Calculated properties

## Ir<sub>3</sub>Fe<sub>13</sub> (space group Pm-3m, cubic)
r2SCAN results
cell volume per atom: 12.4 Å3/atom

## Ni<sub>8</sub>Mo (space group I4/mmm, tetragonal)
r²SCAN+rVV10 results
cell volume per atom: 10.8 Å3/atom

## Hf4RhHg (space group P4/mmm)
r2SCAN results
cell volume per atom: 20.1 Å3/atom

## AuZnRbS<sub>2</sub> (space group Cmme, orthorhombic)
r2SCAN results
cell volume per atom: 25.2 Å3/atom

## Ni<sub>2</sub>BaF<sub>6</sub> (space group P-31m, trigonal)
r²SCAN+U results
cell volume per atom: 15.2 Å3/atom

## Cd<sub>2</sub>MgTe<sub>3</sub> (space group Cc, monoclinic)
r²SCAN+rVV10 results
cell volume per atom: 34.2 Å3/atom

## Sc<sub>2</sub>PbS<sub>4</sub> (space group Pnma, orthorhombic)
HSE06 results
cell volume per atom: 21.6 Å3/atom
experiment: volume 21.40 Å³/atom (diffraction)

## keatite (silica)
r2SCAN results
cell volume per atom: 13.6 Å3/atom
experiment: volume 13.34 Å³/atom (diffraction)